DFT results

HfSn2PtSe8 [P2/m, No. 10] by r2SCAN+D3(BJ) -> volume 25.3 Å³ per atom
BiInO3 [Pcca, No. 54] by DFT (r2SCAN) -> volume 15.6 Å³ per atom; vs experimental value: BiInO3 (Pna21): volume = 13.99 Å³/atom (diffraction)
NaTbO2 [R-3m, No. 166] by PBEsol+SOC -> magnetic moment 1.48 μB per atom
Ca2Se3 [P-1] by hybrid DFT (HSE06) -> bulk modulus 46 GPa
Ti2VSi3 [Amm2, No. 38], (010) biaxial strain, ε = +0.5% by LDA (VWN) -> density of states within about 0.2 eV of the Fermi level 0.665 states/eV per atom
PdPt5Ge3 [Amm2, No. 38] by hybrid DFT (HSE06) -> formation energy -0.59 eV per atom
Ag2PF8 [C2/m, No. 12] by HSE06+D3(BJ) -> density of states within about 0.4 eV of the Fermi level 0.170 states/eV per atom
Zn2TeSO8 [P-4m2, No. 115] by DFT (r2SCAN) -> calculated smallest direct gap 3.156 eV
Ag2SiSSe2 [Cmc21, No. 36] by DFT (r2SCAN) -> formation energy -0.36 eV per atom
ZrIrSi [P21/m, No. 11] by DFT (r2SCAN) -> shortest distance from Ir to another atom 2.432 Å
Sc2SeO5 [Aem2, No. 39] by r2SCANh -> calculated band gap 4.69 eV
Sr2Ca4SeTe5 [C2/m, No. 12], ε_[010] = +2%, uniaxial by DFT (r2SCAN) -> hole mass (harmonic mean over directions) 0.384 m_e, energy relative to the unstrained cell 2.254 meV/atom, uniaxial stress, positive in tension 1.116 GPa